Computed values

We ran HSE06 on Ba3PbS4 [Pm-3m] and found that its volume is 31.2 Å³ per atom. We ran r2SCAN on LiBaHS [P4/nmm] and found that its volume is 19.8 Å³ per atom. When the barium cerium chloride BaCeCl6 [R-3] is calculated with r2SCAN, the volume is 33.7 Å³ per atom. We ran r2SCAN on the Li-Nb-Ir-In compound LiNbIrIn [F-43m] and found that its volume is 15.9 Å³ per atom. When the Ti-Be-Al compound Ti2BeAl2 [I4/mmm] is calculated with r2SCAN, the volume is 14.8 Å³ per atom. We ran r2SCAN on CsBO(OH)2 [P4bm] and found that its volume is 13.5 Å³ per atom. When rubidium tantalate [Amm2] is calculated with r2SCAN, the volume is 13.3 Å³ per atom. When RbTaO3 (C2/m) is measured, the volume is 16.53 Å³/atom (diffraction). We ran r2SCAN on the titanium iron osmium silicide TiFeOsSi [P4/nmm] and found that its volume is 12.5 Å³ per atom.